{"formula": "SiGe3N4O2", "sg": "#1", "xc": "r²SCAN+D3(BJ)", "relative permittivity ε_r (electronic contribution, averaged over directions)": 3.655, "directionally averaged long-wavelength refractive index": 1.912}
{"formula": "SrLiBi", "sg": "#109", "xc": "LDA", "calculated direct gap E_g,dir [eV]": 0.430}
{"formula": "Y2C3N6", "sg": "C2/m", "xc": "LDA", "relative permittivity ε_r (electronic contribution, averaged over directions)": 4.579, "directionally averaged long-wavelength refractive index": 2.140}
{"formula": "A-type yttrium oxide", "sg": "#164", "xc": "PBEsol", "V/N [Å³ per atom]": 13.2, "experimental value": "Y2O3 (Ia-3): volume = 14.81 Å³/atom (diffraction)"}
{"formula": "SrMg2H6", "sg": "P-31m", "case": "-0.75% biaxial strain in the (11-20) plane", "xc": "r²SCAN", "energy relative to the unstrained structure [meV per atom]": 0.314, "average in-plane stress (tensile positive) [GPa]": -0.520}
{"formula": "SnPbSe4O12", "sg": "#2", "xc": "PBEsol+D3(BJ)", "formation energy from the elements [eV per atom]": -1.02}
{"formula": "NaKH2", "sg": "#160", "xc": "MACE-MPA-0+D3(BJ) (machine-learned potential)", "formation energy from the elements [eV per atom]": -0.24}
{"formula": "B4 zinc oxide", "case": "+3% shear strain between [1-100] and [11-20]", "xc": "BLYP", "lowest q = 0 optical phonon frequency ν_opt (minus sign if imaginary) [1/cm]": 82.33}
{"formula": "TiNb2CN2", "sg": "#107", "xc": "PET-OMAD-S (machine-learned potential)", "bulk modulus K [GPa]": 274}
{"formula": "Ba5V4O15", "sg": "#164", "xc": "r²SCAN", "formation energy from the elements [eV per atom]": -2.95}
{"formula": "TeSe3O12", "sg": "#3", "case": "+1.5% shear strain between [001] and [010]", "xc": "r²SCAN", "energy relative to the unstrained structure [meV per atom]": 0.625, "shear component of the stress tensor [GPa]": 1.210}
{"formula": "SnTi2Te6", "sg": "#162", "xc": "rVV10", "N(E) within ~0.2 eV of E_F [states/eV per atom]": 0.712, "VRH shear modulus G [GPa]": 8.98, "E_VRH [GPa]": 24.62, "single-crystal elastic constant C11 [GPa]": 49.70, "single-crystal elastic constant C12 [GPa]": 31.80, "single-crystal elastic constant C13 [GPa]": 23.72}